PBE gives SnGe4 (I-4m2) (shear strain of +0.75% between the [100] and [001] directions) an average DOS within approximately ±0.2 eV of the Fermi level of 0.066 states/eV per atom, an energy difference ΔE with respect to the unstrained lattice of 0.176 meV per atom and a shear stress of 0.302 GPa.
PBE gives LuFe2Ga2Al (P6/mmm) a formation energy of -0.31 eV/atom.
MACE-MPA-0 (machine-learned potential) gives HfZrNbN3 (I4mm) (+1% biaxial strain parallel to (110)) a volume per atom of 11.9 A^3/atom.
HSE06@PBE gives BaSrZr2O6 (P4/mmm) (+1.5% biaxial strain parallel to (001)) a calculated lowest direct bandgap of 5.327 eV.
MACE-MPA-0 (machine-learned potential) predicts that A-type Y2O3 has a modulus of rigidity (Hill average) of 46.86 GPa, an E_Hill of 126.7 GPa, an E − E(Ia-3) of 68.43 meV per atom, an isotropic Poisson ratio (VRH) of 0.352, a longitudinal sound velocity vl (polycrystalline) of 6.164 km/s and a S-wave velocity of the polycrystalline material of 2.943 km/s. When Y2O3 (Ia-3) is measured, the Young's modulus is 170 GPa (ceramic), the Poisson's ratio is 0.298 (293 K) and the longitudinal speed of sound is 6.931 km/s (polycrystal, 99.7% dense, ultrasonic). When Y2O3 (cubic, Ia-3) is measured, the shear modulus is 65.5 GPa (polycrystal, 298 K, resonance) and the transverse speed of sound is 3.609 km/s (polycrystal, 298 K, resonance).
PBE0@PBE gives Si2GeO6 (C2) (-0.75% strain applied along the [100] axis) a calculated energy band gap of 7.29 eV.
PBEsol gives a sheet of AsSbSeTe2 (+1.5% biaxial strain in its plane) an electron affinity χ of 4.49 eV.
PET-MAD-S 1.6 (machine-learned potential) gives In2Ga4PAs5 (Pm) a volume per atom of 24.2 A^3/atom.
MACE-MPA-0 (machine-learned potential) predicts that Li2AgAl3O6 (C2/m) (-2.4% biaxial strain parallel to (001)) has a volume per atom of 9.3 A^3/atom.
SevenNet-0 (machine-learned potential) predicts that CsTlOs4O12 (I-4m2) (remark: doubtful) has a lowest zone-center optical phonon frequency (negative if imaginary) of -37.09 1/cm.
r2SCAN+D3(BJ) predicts that CdSn2ZnO4 (Pmm2) (at p = 9 GPa) has a volume per atom of 13.9 A^3/atom.
PET-OMAD-S+D3(BJ) (machine-learned potential) predicts that Cd2AsCl (P3m1) (+2.4% biaxial strain parallel to (0001)) (remark: doubtful: it relaxed to a cell whose proportions differ from the given one's by over 8%) has an energy difference ΔE with respect to the unstrained lattice of -9.696 meV per atom and a mean in-plane stress σ∥ (positive = tensile) of -2.582 GPa.
B3LYP predicts that Ba2ZrTiO6 (P4/mmm) (+2% strain applied along the [110] axis) has a calculated lowest direct bandgap of 3.647 eV.
PBEsol gives Cs2RbYF6 (Fm-3m) (remark: doubtful) a harmonic mean of the directional hole effective masses of 1.502 mₑ.
PET-OMat-S (machine-learned potential) gives Ba2TiSnO6 (Fm-3m) (at 2 GPa) (remark: without LO-TO splitting) a maximum zone-center phonon frequency (no LO-TO splitting) of 725 1/cm.
PET-OMAD-S+D3(BJ) (machine-learned potential) predicts that RbMg2AsSe (I-4m2) has a formation energy of -0.67 eV/atom.
HSE06 gives Na6SiWO8 (P2) a calculated energy band gap of 4.55 eV.
Stillinger-Weber (force field) predicts that a sheet of W2SeTe3 (in-plane uniaxial ε = +3%, ⊥ shortest lattice translation, other dimensions kept constant) has an energy difference ΔE with respect to the unstrained lattice of 9.190 meV per atom and an in-plane uniaxial stress (+ tensile, − compressive) of 2.728 N/m.
PBEsol gives alpha-quartz SiO2 (P3221) an a-axis lattice constant of 4.943 angstrom, a lattice parameter c of 5.435 angstrom, a volumetric mass density of 2.603 g/cm³, a mean distance to the closest neighbouring atom of 1.617 angstrom, a smallest first-neighbour distance of silicon of 1.617 angstrom and a largest Si–ligand distance in the first coordination shell of 1.620 angstrom. As measured, it has a = 4.903, c = 5.393 Å (quartz) and a density of 2.65 g/cm³ (α-quartz (low quartz)).
rev-vdW-DF2 gives Ge2ZnO3 (P4mm) a formation energy of -1.16 eV/atom.
LDA gives a sheet of SnS2 (isotropic in-plane strain of +0.75%) an energy difference ΔE with respect to the unstrained lattice of 0.998 meV per atom and an average in-plane stress (tensile positive) of 0.706 N/m.
PBE gives HfTi4N5 (R-3m) an a-axis lattice constant of 3.057 angstrom, a lattice parameter c of 37.23 angstrom, a volumetric mass density of 7.276 g/cm³, a mean distance to the closest neighbouring atom of 2.148 angstrom, a smallest first-neighbour distance of nitrogen of 2.134 angstrom and a largest N–ligand distance in the first coordination shell of 2.219 angstrom.
LDA gives FeCoB (Ima2) (-1.5% biaxial strain in the (001) plane) a spin polarisation near the Fermi level of -27.80 %, a maximum site-projected spin moment of 1.680 Bohr magnetons, an energy difference ΔE with respect to the unstrained lattice of 5.798 meV per atom and a mean in-plane stress σ∥ (positive = tensile) of -7.345 GPa.
PBE+U gives Co2Tc2O7 (I4_1/amd) a magnetization M of 0.03 μB per atom.